[DFT-PBE] K2WCl6 (Fm-3m): density of states at the Fermi level = 1.281 states/eV per atom
[WC] L12 FeNi3 (Pm-3m): density of states at the Fermi level = 0.756 states/eV per atom, spin polarization near EF = -60.48 %, maximum spin magnetic moment on a single atom = 2.841 μB; vs experimental value: ordered moment = 2.75 μB (for Fe, neutron diffraction)